{"compound": "ordered Mg0.25Cd0.25Zn0.5O", "space_group": "P3m1, trigonal", "system": "uniaxial [11-20] strain of +1%", "method": "DFT (PBE)", "harmonic average of the effective mass of holes over crystal directions [m_e]": 0.662, "E_strain [meV atom⁻¹]": 0.363, "σ_uniaxial (tensile > 0) [GPa]": 0.967}
{"compound": "Al4Sb3P", "space_group": "P-43m", "system": "-2% biaxial strain in the (001) plane", "method": "PW91", "theoretical smallest valence-to-conduction band gap at the same k-point [eV]": 0.819}
{"compound": "HfSnSe2Te2", "space_group": "Pm, monoclinic", "system": "(100) biaxial strain, ε = -1.2%", "method": "r²SCAN+D3(BJ)", "lattice parameter a [Å]": 6.671, "unit cell dimension b [Å]": 3.785, "lattice constant c [Å]": 6.901, "density [g/cm3]": 6.771, "mean nearest-neighbour (NN) spacing [Å]": 2.723, "smallest first-neighbour distance of tellurium [Å]": 2.881}
{"compound": "CuAlTi2O6", "space_group": "R3", "method": "rigid-ion Morse (force field)", "elastic constant C44 [GPa]": 54.54}
{"compound": "silver copper chloride (Ag3CuCl4)", "space_group": "R-3m, rhombohedral", "method": "PET-OMAD-S (machine-learned potential)", "elastic constant C11 [GPa]": 25.00, "elastic constant C12 [GPa]": 90.34, "elastic constant C13 [GPa]": 55.64, "elastic constant C33 [GPa]": 76.72, "elastic constant C44 [GPa]": 11.67}
{"compound": "ordered Sn0.5Ge0.5O", "system": "two-dimensional (2D) nanosheet", "method": "DFT (r2SCAN)", "theoretical smallest valence-to-conduction band gap at the same k-point [eV]": 3.568}
{"compound": "intermetallic PtNi2Al3", "space_group": "Fmm2, orthorhombic", "system": "uniaxial [100] strain of -2.4%", "method": "CHGNet 0.3.0 (machine-learned potential)", "volume [Å³ per atom]": 13.6}
{"compound": "InSbSe3", "space_group": "R3m", "system": "+0.75% biaxial strain in the (0001) plane", "method": "DFT (LDA)", "harmonic average of the effective mass of holes over crystal directions [m_e]": 0.281, "E_strain [meV atom⁻¹]": 0.802, "average in-plane normal stress (+ tensile, − compressive) [GPa]": 0.711}
{"compound": "Zn2AsI", "space_group": "P-6m2", "system": "at 0.5 GPa", "method": "DFT (PBEsol)", "DOS at EF [states/eV per atom]": 0.202, "⟨vF⟩ [10⁵ m/s]": 5.969}
{"compound": "ordered W0.5Mo0.5Se0.5S0.5Te", "space_group": "P3m1, trigonal", "system": "uniaxial [11-20] strain of -0.8%", "method": "DFT (LDA)", "harmonic average of the effective mass of holes over crystal directions [m_e]": 1.140}
{"compound": "Hg3SO6", "space_group": "P3121, trigonal", "system": "(0001) biaxial strain, ε = -1.2%", "expt.": "unstrained Hg3SO6 (P31): volume = 14.37 Å³/atom (diffraction)", "method": "PET-OMat-S+D3(BJ) (machine-learned potential)", "volume [Å³ per atom]": 14.9}
{"compound": "Fe3SSe2", "space_group": "P-6m2, hexagonal", "method": "DFT (LDA)", "theoretical electronic band gap [eV]": 0.00}
{"compound": "W4S7Se", "space_group": "P3m1", "system": "-3% uniaxial strain along [11-20]", "method": "rev-vdW-DF2", "remark": "doubtful", "CBM effective mass [m_e]": 0.55}
{"compound": "ZrSiC2", "space_group": "Pm, monoclinic", "method": "DFT (PBEsol)", "density [g/cm3]": 5.048, "mean nearest-neighbour (NN) spacing [Å]": 1.995, "lattice parameter a [Å]": 5.531, "unit cell dimension b [Å]": 3.212, "lattice constant c [Å]": 13.29, "β (conventional cell) [°]": 93.09}
{"compound": "TiNbCo4Al2", "space_group": "Pmm2", "system": "-2% uniaxial strain along [001]", "method": "DFT (PBEsol)", "lattice parameter a [Å]": 3.684, "unit cell dimension b [Å]": 3.867, "lattice constant c [Å]": 7.009, "density [g/cm3]": 7.157, "mean nearest-neighbour (NN) spacing [Å]": 2.459, "smallest first-neighbour distance of titanium [Å]": 2.377}
{"compound": "intermetallic ScTi6Mo", "space_group": "P-6m2, hexagonal", "method": "PET-OMAD-S (machine-learned potential)", "E_form [eV/atom]": 0.10}